rhombohedral InBiSe2 (R3m, No. 160), under uniaxial strain of +1.5% in the [1-100] direction, other dimensions fixed; r2SCAN+rVV10; computed E_g^dir 0.567 eV
C5H12O4 (I-4); rev-vdW-DF2; computed E_g^dir 5.229 eV
rhombohedral Rb3SbF6 (R3, No. 146), +2% isotropic strain within the (0001) plane; mBJ; computed E_g^dir 6.089 eV
monoclinic BaIn2O4 (P21/m, No. 11); HSE06; computed E_g^dir 3.800 eV [lab value: BaIn2O4 (monoclinic, P21/c): band gap 2.8 eV (powder, diffuse reflectance)]
Tl2AuI3Br2 (P-1); r2SCAN; computed E_g^dir 0.584 eV
trigonal Al2B6N5P3 (P3m1, No. 156), [1-100] axis strained uniaxially by +1%; r2SCAN; computed E_g^dir 1.112 eV
zinc-blende SiGe (F-43m), -1% uniaxial strain along [001]; PBE0; computed E_g^dir 3.347 eV
monoclinic MgSiN2 (Cm, No. 8); evGW0@r2SCAN; computed E_g^dir 4.388 eV [lab value: MgSiN2 (Pna21): smallest direct gap 6.35 eV (film, optical transmittance)]
monoclinic Y2InGaAl3Sb7 (Cm, No. 8); GW (G0W0 from r2SCAN) (remark: doubtful); computed E_g^dir 0.530 eV
monoclinic GeH4 (C2/c, No. 15); evGW@r2SCAN; computed E_g^dir 4.041 eV; median optical excitation energy 7.872 eV
orthorhombic ordered Cd0.5Zn0.5Se (Pna21, No. 33), at the lattice parameters of CdZnS2; PBE0; computed E_g^dir 3.050 eV [lab value: unstrained Cd0.5Zn0.5Se (alloy, F-43m): band gap 2.1 eV (experimental value quoted from Adachi's 2009 compilation)]
SrSbAsO6 (P312), +3% shear strain between [1-100] and [0001]; LDA; computed E_g^dir 3.316 eV